With DFT (PBE), we obtain for HfN (P63/mmc) (+1% (0001) biaxial strain) a volume per atom of 11.9 Å³ per atom. When unstrained HfN (Fm-3m) is measured, the volume is 11.53 Å³/atom (diffraction). Calculations on NbTiBa2Se6 (P-3m1) with PET-OMAD-S (machine-learned potential) yield a volume per atom of 25.1 Å³ per atom. With DFT (PBE), we obtain for Mn2ZnSe4 (Fd-3m) a volume per atom of 21.7 Å³ per atom. Calculations on marcasite-type RuP2 (Pnnm) (+3% biaxial strain in the (100) plane) with DFT (PBEsol) yield a volume per atom of 14.9 Å³ per atom. In the lab, unstrained RuP2 (Pnnm) shows a volume of 14.42 Å³/atom (diffraction). With DFT-LDA, we obtain for AlGaNP (P3m1) a volume per atom of 14.9 Å³ per atom. With DFT (PBE), we obtain for Na4TeO5 (P-1) (-3.6% (100) biaxial strain) a volume per atom of 12.1 Å³ per atom. Experiment gives unstrained Na4TeO5 (P-1) a volume of 11.88 Å³/atom (diffraction). With DFT (PBEsol), we obtain for ordered Ge0.75Si0.25 (P3m1) (under uniaxial strain of -1.5% in the [0001] direction) a volume per atom of 21.7 Å³ per atom. With MEAM (force field), we obtain for CoNi3Al4 (P4/mmm) (at 6 GPa) a volume per atom of 11.5 Å³ per atom. With CHGNet 0.3.0 (machine-learned potential), we obtain for CoPtOSe (R3m) (under uniaxial strain of +1.5% in the [11-20] direction) a volume per atom of 14.8 Å³ per atom. Calculations on ordered Si0.5Ge0.5 (Imm2) with DFT-LDA yield a volume per atom of 20.9 Å³ per atom. With PET-OMat-S (machine-learned potential), we obtain for SnSi5C6 (P3m1) (+1.5% biaxial strain in the (0001) plane) a volume per atom of 11.7 Å³ per atom. With PET-OMat-S (machine-learned potential), we obtain for Nb2CN (Pmmn) (under uniaxial strain of -1% in the [001] direction) a volume per atom of 11.3 Å³ per atom.